Calculated properties

[HSE06 hybrid DFT] L12 NbRu3, under uniaxial strain of -1% in the [001] direction: theoretical VBM–CBM gap = 0.00 eV; vs observed: unstrained NbRu3 (phase not stated): band gap 0 eV (a metal, no gap)
[DFT (PBEsol)] hexagonal CdSe, (11-20) in-plane biaxial strain of +1.6%, no out-of-plane cell relaxation: theoretical VBM–CBM gap = 0.42 eV; vs observed: unstrained CdSe (α, P63mc): band gap 1.74 eV (298 K)
[HSE06 hybrid DFT] Cs2FI [P4/mmm, #123]: theoretical VBM–CBM gap = 5.33 eV
[WC] Nb3In [Pm-3n], at 6 GPa: theoretical VBM–CBM gap = 0.00 eV; vs observed: Nb3In (Pm-3n) at ambient pressure: band gap 0 eV (a metal, no gap)
[M06] Mg2N2Sr [P-3m1, #164]: theoretical VBM–CBM gap = 3.62 eV
[MS2] AgP2Zr6 [P-62m, #189]: theoretical VBM–CBM gap = 0.00 eV
[DD-RSH-CAM+SOC] Rb2TeSOF4 [Cm]: theoretical VBM–CBM gap = 5.91 eV
[HSE06 hybrid DFT] N4Ta2Zn [Fd-3m, #227]: theoretical VBM–CBM gap = 1.16 eV
[HSE06 hybrid DFT] As2Co2K [I4/mmm, #139]: theoretical VBM–CBM gap = 0.00 eV; vs observed: band gap 0 eV (a metal, no gap)
[r²SCAN+SOC] CsI6Tl2Y [R3, #146]: theoretical VBM–CBM gap = 2.97 eV
[MVS] AlGaIn2Se4 [C2, #5], (001) in-plane biaxial strain of +4.5%, no out-of-plane cell relaxation: theoretical VBM–CBM gap = 1.99 eV
[MGGAC] B2CoFe2 [P2/m, #10]: theoretical VBM–CBM gap = 0.00 eV